First-principles data

Within r2SCAN meta-GGA, a (112̄0) slab of AlAsInSb (R3m) (8.6 Å thick film) is found to have a calculated smallest direct gap of 1.484 eV.
Within HSEsol, a (110) slab of CaCoH₆Li (F4̄3m) (9.4 Å thick film) is found to have a calculated smallest direct gap of 4.242 eV.
Within evGW0@PBEsol, LaSeTeTl (R3m) is found to have a calculated smallest direct gap of 2.572 eV.
Within GGA-PBEsol, a (100) slab of O₄Pb₃ (Pbam) (13.6 Å thick film) is found to have a calculated smallest direct gap of 1.462 eV.
Within HSE06 hybrid DFT, a (010) slab of AsGa₃In₂P₄ (Cm) (8.0 Å thick film) is found to have a calculated smallest direct gap of 2.088 eV.
K2Li2ThS4 (C2/m) was studied in HISS, where its calculated smallest direct gap equals 3.875 eV and its hole mass (harmonic mean over directions) equals 3.620 m_e.
Within HSE06 hybrid DFT, the (001) surface of ZnSi2O5 (Cmcm) (9.7 Å film) is found to have a calculated smallest direct gap of 5.006 eV.
The (010) surface of Fr2Zn2Te3 (C2/m) (11.2 Å film) was studied in HSE12s (remark: doubtful: the cell's symmetry or starting geometry may have kept it from a lower structure), where its calculated smallest direct gap equals 2.140 eV.
Within HISS, a (010) slab of CN₂Na₂ (C2/m) (14.8 Å thick film) is found to have a calculated smallest direct gap of 4.493 eV.
A (100) slab of GeHgSe (Pmn2₁) (9.7 Å thick film) was studied in HLE17, where its calculated smallest direct gap equals 1.150 eV.
Within GW (G0W0@r2SCAN), a sheet of orthorhombic SiAs2 (Pbam) (2 layers) is found to have a calculated smallest direct gap of 2.167 eV.
A (101̄0) slab of SeTe₂Zn₃ (P6₃mc) (10.9 Å thick film) was studied in HSE12, where its calculated smallest direct gap equals 2.535 eV.
Within HSE12, PSi (R3m) is found to have a calculated smallest direct gap of 3.051 eV and a hole mass (harmonic mean over directions) of 0.420 m_e. When PSi (Cmc21) is measured, the band gap is 1.71 eV.
Within HISS, MgGaNO (Pca21) is found to have a calculated smallest direct gap of 4.256 eV.
Within WC, a (100) slab of Cd₅HgTe₆ (C2) (20.7 Å thick film) is found to have a calculated smallest direct gap of 0.853 eV.
Within HSE06+D3, BrIS₂Zr (P1̄) is found to have a calculated smallest direct gap of 2.351 eV.
A (112̄0) slab of CdMg₂Se₅Zn₂ (R3m) (4.1 Å thick film) was studied in r2SCAN meta-GGA, where its calculated smallest direct gap equals 2.797 eV.
Al₂Ga₃P₄Sb (R3m) was studied in HSE06 hybrid DFT, where its calculated smallest direct gap equals 0.736 eV.
Mg₂Pb₃S₃Se₂ (R3̄m) was studied in HSE06 hybrid DFT, where its calculated smallest direct gap equals 1.392 eV.
Within HSE12s, a (010) slab of PbSSeSn (P2₁/m) (4.2 Å thick film) is found to have a calculated smallest direct gap of 2.041 eV.
MoSTe (Pmmn) was studied in r2SCAN+D3(BJ)-ATM, where its calculated smallest direct gap equals 1.078 eV.
Within HSE06 hybrid DFT, a (100) slab of PbFCl-type BaClF (8.7 Å thick film) is found to have a calculated smallest direct gap of 6.243 eV.
A (100) slab of GeHfO₄ (P4̄2₁m) (9.2 Å thick film) was studied in rSCAN, where its calculated smallest direct gap equals 3.728 eV.
Within HSE06 hybrid DFT, a (112̄0) slab of FrScSe₂ (P6₃/mmc) (8.0 Å thick film) is found to have a calculated smallest direct gap of 2.783 eV.
Within HISS, the (100) surface of BaIn2Te4 (I422) (4.2 Å film) is found to have a calculated smallest direct gap of 2.744 eV.
A (100) slab of AuNaSe₂ (P2₁/c) (13.6 Å thick film) was studied in GGA-PBEsol, where its calculated smallest direct gap equals 0.978 eV.
Within DFT-LDA, the (001) surface of Ca2MgO3 (Immm) (4.9 Å film) is found to have a calculated smallest direct gap of 1.567 eV.
AgZnGaS3 (Cm) was studied in r2SCAN+D3(BJ), where its calculated smallest direct gap equals 1.266 eV.
Au₂BrI (P4₂cm) was studied in optB88-vdW, where its calculated smallest direct gap equals 1.342 eV.
Within GW (G0W0@r2SCAN), NiRb₂S₂ (Immm) is found to have a calculated smallest direct gap of 2.783 eV.
BaSn2O3 (Imma) was studied in HSE12, where its calculated smallest direct gap equals 1.640 eV.
A (001) film of BaCaSn (about 10 Å thick) was studied in HISS, where its calculated smallest direct gap equals 0.684 eV.